VLi2Te2 (P-4m2) by r²SCAN -> total magnetic moment per atom 0.60 Bohr magnetons per atom
FeCoPtNi (Pmm2), -1.6% uniaxial strain along [010] by vdW-DF-C09 -> total magnetic moment per atom 1.36 Bohr magnetons per atom [measured: unstrained Fe0.25Co0.25Ni0.25Pt0.25 (alloy, Fm-3m): saturation moment per atom 1.464 μB (magnetization isotherm at 50 K)]
ordered Ta0.5Nb0.5Co2 (P-6m2), ferromagnetically ordered by PBEsol (remark: doubtful) -> total magnetic moment per atom 0.11 Bohr magnetons per atom
FeMn2O3 (P2/m), ε_biax = -0.75% in the (001) plane by PBE -> total magnetic moment per atom 2.20 Bohr magnetons per atom
MnCoOS (Cm), +2% uniaxial strain along [010] by TPSS -> total magnetic moment per atom 0.00 Bohr magnetons per atom
Ni3Sr2F10 (C2/m) by PBE+U -> total magnetic moment per atom 0.00 Bohr magnetons per atom
ordered W0.5Mo0.5Co3 (P-6m2) by PBE -> total magnetic moment per atom 0.21 Bohr magnetons per atom
TaFeS4 (Cmmm), ε_biax = +1% in the (001) plane by PBE -> total magnetic moment per atom 0.00 Bohr magnetons per atom
Fe5B2Si (I4/mcm), ε = +1.5% along [001], all other strain components zero by RPBE -> total magnetic moment per atom 1.13 Bohr magnetons per atom [measured: Fe5B2Si (I4/mcm): net moment 1.13 μB/atom (at 5 K, from the magnetisation in 5 T, on a polycrystal)]
HgMnSe2 (P3m1) by r²SCAN -> total magnetic moment per atom 1.25 Bohr magnetons per atom
Fe6SiO8 (P6_3mc) by PBE+U -> total magnetic moment per atom 0.00 Bohr magnetons per atom
V3Se4S2, 2D sheet, in the unit cell of Sn3Se4S2 by PBE -> total magnetic moment per atom 0.33 Bohr magnetons per atom
MnTiPb2O6 (P4/mmm), ε_biax = +2% in the (001) plane by r²SCAN -> total magnetic moment per atom 0.30 Bohr magnetons per atom
NiPdCoFe (Pmmm) by r²SCAN -> total magnetic moment per atom 1.45 Bohr magnetons per atom [measured: Fe0.25Co0.25Ni0.25Pd0.25 (alloy, Fm-3m): saturation moment per atom 1.458 μB (50 K, isothermal magnetization curve)]
MnLuSi2 (Pnma) by PBE -> total magnetic moment per atom 0.00 Bohr magnetons per atom
Fe3Co (Pm-3m), on the lattice of Fe3Pt by LAK -> total magnetic moment per atom 2.70 Bohr magnetons per atom [measured: unstrained Fe3Co (phase not stated): saturation moment per atom 2.5 μB (approximate peak value of Fe-Co alloys near this composition)]
CrWVO6 (P-421m), +1.2% biaxial strain in the (001) plane by PBEsol -> total magnetic moment per atom 0.54 Bohr magnetons per atom
Fe4Co3Ni (P4/mmm), +2.25% shear strain between [100] and [001] by LDA -> total magnetic moment per atom 2.06 Bohr magnetons per atom
CoRu2 (Fmmm) by LDA (VWN) -> total magnetic moment per atom 0.76 Bohr magnetons per atom
Co5Cu (P-62m), +1.2% uniaxial strain along [1-100] by PBEsol -> total magnetic moment per atom 1.37 Bohr magnetons per atom
BiGaFe6 (P-6m2) by PBE -> total magnetic moment per atom 1.81 Bohr magnetons per atom
Rb3PdMnO4 (Cmcm) by r²SCAN -> total magnetic moment per atom 0.00 Bohr magnetons per atom
FeMnSr2O6 (P4/mmm), under +2.25% shear between [110] and [001] by LDA+U -> total magnetic moment per atom 0.72 Bohr magnetons per atom
AlTiN2 (P3m1) by PBEsol -> total magnetic moment per atom 0.04 Bohr magnetons per atom